TiZn16 (Cmcm): calculated and measured properties

Volume: calculated: r²SCAN 14.45 Å³/atom | measured: 15.28 Å³/atom (diffraction)
Density: calculated: r²SCAN 7.4 g/cm³ | measured: 6.99 g/cm³ (X-ray density, X-ray diffraction)